Calculated properties

With GGA-PBE, we obtain for rutile VO2 an a of 4.588 angstrom and a cell parameter along the c axis of 2.843 angstrom. Experiment gives it a = 4.555, c = 2.851 Å (rutile, metallic phase, above 340 K transition). Calculations on rhombohedral TaTiB2 (space group R-3m, No. 166) with AM05 (remark: doubtful: it includes the strain energy of another functional's geometry) yield a ΔE_f of -0.6 eV per atom. With GGA-PBE, we obtain for tetragonal HfCoNiSi2 (space group I-4m2, No. 119) a lowest optical-branch frequency at the BZ center (negative for an imaginary mode) of 134.4 cm-1. With GGA-PBE, we obtain for orthorhombic TaNbO5(100) surface (space group Pmn2_1, No. 31) (3.9 Å film) an electron affinity χ of 4.0 eV. With GGA-PBEsol, we obtain for fcc Al an atomic volume of 16 A^3/atom. Experiment gives it a volume of 16.60 Å³/atom (diffraction). With LAK, we obtain for marcasite-type RuSb2(010) surface (16.7 Å film) a work function of 4.7 eV. Calculations on Hf at the Ti position (Hf_Ti) in tetragonal PbTiO3 (space group P4mm, No. 99) (1 in 6) with PBE0 yield a computed maximum bandgap in the neighbourhood of the Fermi energy of 3.852 eV and a computed HOMO-LUMO energy gap ΔE_HL of 3.852 eV. With HSE06@PBE, we obtain for a sheet of BiSb3Se3Te3 (space group Pm) (3 layers) (remark: doubtful) an electron affinity χ of 4.2 eV.